## Co3Pt in I4/mmm, (100) face, 9.0 Å film
r2SCAN meta-GGA results
magnetic moment per atom: 1.58 μ_B/atom

## FrCrSe2 in R-3m, (11-20) surface, 3.9 Å film
r2SCAN+SOC results
magnetic moment per atom: 0.75 μ_B/atom

## In2MnZr2S6 in C2/m, (010) face, 10.9 Å film
r2SCAN meta-GGA results
remark: not the ground state
magnetic moment per atom: 0.45 μ_B/atom

## HMnCl3 in P-1, free-standing 2D crystal, 1 layer
r2SCAN+rVV10 results
remark: not the ground state
magnetic moment per atom: 1.00 μ_B/atom

## MnFeAl2 in Cmcm
HSE06 hybrid DFT results
magnetic moment per atom: 1.43 μ_B/atom
experiment: MnFeAl2 (alloy, Pm-3m): saturation moment per atom 0.44 μB (2 K, SQUID)

## Cs2RbCrF6 in Fm-3m
r2SCAN meta-GGA results
magnetic moment per atom: 0.30 μ_B/atom

## SrPb3Cu2O6 in C2
vdW-DF-cx results
magnetic moment per atom: 0.00 μ_B/atom

## FrOsF6 in R-3, (11-20) surface, 8.1 Å film
r2SCAN+D3(BJ)-ATM results
magnetic moment per atom: 0.38 μ_B/atom

## MnNiSe2 in P-3m1, (10-10) face, 9.4 Å film
HSE06 hybrid DFT results
remark: doubtful
magnetic moment per atom: 0.75 μ_B/atom

## HfZrV2S8 in C2/m, free-standing 2D crystal, 1 layer
HSE06+D3(BJ) results
magnetic moment per atom: 0.17 μ_B/atom

## Pb2FeTaO6 in I4/m, (100) surface, 8.4 Å film
DFT (PBEsol) results
remark: not the ground state
magnetic moment per atom: 0.48 μ_B/atom

## inverse Heusler Mn2CoGa, (110) face, 4.0 Å film
DFT (PBEsol) results
magnetic moment per atom: 2.09 μ_B/atom